- CaLa₂CoO₆ in R-3, rhombohedral: DFT (PBEsol) lattice constant a 5.725 angstrom, lattice constant c 13.20 angstrom, calculated density 6.286 g/cm^3, mean nearest-neighbour (NN) spacing 2.010 angstrom
- Rb₃VCO₈ in Cm, monoclinic: hybrid DFT (HSE06) atomic volume 17.1 Å³/atom
- c-boron nitride, -1% biaxial strain in the (111) plane: PBE0 calculated min. direct gap 11.12 eV [experiment: BN (hexagonal (layered), P63/mmc): smallest direct gap = 6.42 eV (film, 300 K, photocurrent excitation spectroscopy)]
- KLiAgF₆ in P-31c, trigonal: DFT (r2SCAN) atomic volume 15.3 Å³/atom
- La₂PdCuGe₂ in P-6m2, hexagonal: DFT (PBEsol) (remark: doubtful: the average over energy may be far from the value at the Fermi level itself, and can even change the other way) average DOS within approximately ±0.2 eV of the Fermi level 0.676 states/eV per atom
- AuAlS₂ in I-42d, tetragonal: vdW-DF3-opt1 heat of formation -0.70 eV/atom
- HfZrV₂N₄ in P3m1, trigonal: mBEEF (remark: doubtful: it includes the strain energy of another functional's geometry) heat of formation -1.04 eV/atom
- LaFe₂Ge in P6₃/mmc, hexagonal: optPBE-vdW heat of formation -0.26 eV/atom
- LiY₂RuO₆ in C2/m, monoclinic: HLE17 magnetic moment 0.30 Bohr magnetons per atom
- ZrTiTe₄ in P2/m, monoclinic, -1.2% biaxial strain in the (100) plane: DFT (LDA) (remark: doubtful: the average over energy may be far from the value at the Fermi level itself, and can even change the other way) average DOS within approximately ±0.2 eV of the Fermi level 0.377 states/eV per atom
- Fe₃Co₂Ni₇ in C2, monoclinic: DFT (LDA) magnetic moment 1.24 Bohr magnetons per atom
- CoCu3 in Cmmm: DFT (LDA) magnetic moment 0.30 Bohr magnetons per atom
- CoPtSi2 in Pmc21: rVV10 average DOS within approximately ±0.2 eV of the Fermi level 0.260 states/eV per atom
- Hf₆ZrTiN₂ in P4/mmm, tetragonal, P4/mmm order with 67% unlike pairs: HSE03 (remark: doubtful: it includes the strain energy of another functional's geometry) configurational energy (Fm-3m ordering taken as zero) -5.373 meV per atom
- AlV4Mo5 in P4/mmm, on the lattice of AlNb4Mo5: OFR2 calculated electronic band gap 0.00 eV
- Ca3MgC6 in Pm: hybrid DFT (HSE06) calculated min. direct gap 2.582 eV